DFT results

r2SCANh run on ordered Cd0.75Zn0.25S0.5Te0.5 in #156 finished: calculated smallest direct gap = 1.053 eV
r2SCAN run on PbB2SnO6 in #148 finished: lowest optical phonon at the zone centre (negative if imaginary) = 83.05 cm⁻¹, mean electronic relative permittivity = 3.697, long-wavelength refractive index (mean over directions) = 1.923, birefringence (extraordinary less ordinary index) = -0.087
MACE-MPA-0 (machine-learned potential) run on PbSi5 in #12 finished: shear modulus (Hill average) = 28.79 GPa, Young's modulus (Hill average) = 75.80 GPa, Poisson's ratio (Hill average) = 0.317, longitudinal speed of sound in a polycrystal = 5.100 km/s, transverse speed of sound in a polycrystal = 2.642 km/s, elastic Debye temperature = 308.1 K
PBEsol run on AgLa2Zn3Al4 in P-4m2 finished: bulk modulus = 81 GPa
vdW-DF-C09 run on I2Br in #5, ε_[010] = +1%, uniaxial finished: volume = 36.5 Å³/atom
HISS run on barium orthogermanate in #139, ε_[001] = +1%, uniaxial finished: lowest optical phonon at the zone centre (negative if imaginary) = 106.8 cm⁻¹
PBEsol run on K2MgZrS4 in P2/m finished: bulk modulus = 50 GPa
DD-PBE0 run on chalcopyrite silver aluminum sulfide finished: calculated band gap = 3.40 eV; vs experiment: band gap = 3.13 eV (single crystal, room-temperature gap)
PET-OMat-S (machine-learned potential) run on RbF2 in I4/mmm finished: lowest optical phonon at the zone centre (negative if imaginary) = 82.55 cm⁻¹
MACE-MPA-0 (machine-learned potential) run on L21 MnCo2Ge, ε_[111] = -0.8%, uniaxial (remark: without LO-TO splitting) finished: highest zone-center phonon frequency = 238 cm-1
r2SCAN run on Fe6Co4NiPt in #12 (remark: doubtful: it relaxed to a cell whose proportions differ from the given one's by over 8%) finished: lowest optical phonon at the zone centre (negative if imaginary) = -125.8 cm⁻¹
r2SCAN run on Mg4ZnCd3Hg4 in #215 (remark: without LO-TO splitting) finished: highest zone-center phonon frequency = 212 cm-1